{"formula": "Ni2Ti2N3F3", "sg": "R3", "case": "under biaxial strain of +2% in the (0001) plane", "xc": "PBE", "average volume per atom [Å³/atom]": 12}
{"formula": "Ta2Nb2VMoN6", "sg": "P-6", "xc": "SevenNet-0 (machine-learned potential)", "average volume per atom [Å³/atom]": 11}
{"formula": "SnSi3", "sg": "P3m1", "case": "under biaxial strain of +0.8% in the (0001) plane", "xc": "PW91", "average volume per atom [Å³/atom]": 25}
{"formula": "Al4Se3S", "sg": "P3m1", "case": "under biaxial strain of -1.5% in the (0001) plane", "xc": "PBE+D3(BJ)", "average volume per atom [Å³/atom]": 23}
{"formula": "HfTiO4", "sg": "I-4m2", "case": "under biaxial strain of +1% in the (001) plane", "xc": "PBE+U", "average volume per atom [Å³/atom]": 13}
{"formula": "WMo5C6", "sg": "Amm2", "case": "ε_[001] = -0.5%, uniaxial", "xc": "PBEsol", "average volume per atom [Å³/atom]": 10}
{"formula": "cubic CsHgCl3", "sg": "Pm-3m", "case": "+0.75% uniaxial strain along [110]", "xc": "PBEsol+D3", "average volume per atom [Å³/atom]": 30, "expt.": "unstrained CsHgCl3 (Pm-3m): volume = 32.20 Å³/atom (diffraction)"}
{"formula": "Ti2NbVSi4", "sg": "Pmm2", "xc": "PBE", "average volume per atom [Å³/atom]": 15}
{"formula": "2H-ZnS", "xc": "PBEsol", "average volume per atom [Å³/atom]": 19, "expt.": "volume = 19.81 Å³/atom (diffraction)"}
{"formula": "Nb5P6", "sg": "P63/mcm", "xc": "PBEsol", "average volume per atom [Å³/atom]": 16}
{"formula": "Ga3AlP4", "sg": "Cm", "xc": "PBEsol", "average volume per atom [Å³/atom]": 20}
{"formula": "YGa3", "sg": "Pm-3m", "xc": "PBEsol", "average volume per atom [Å³/atom]": 19}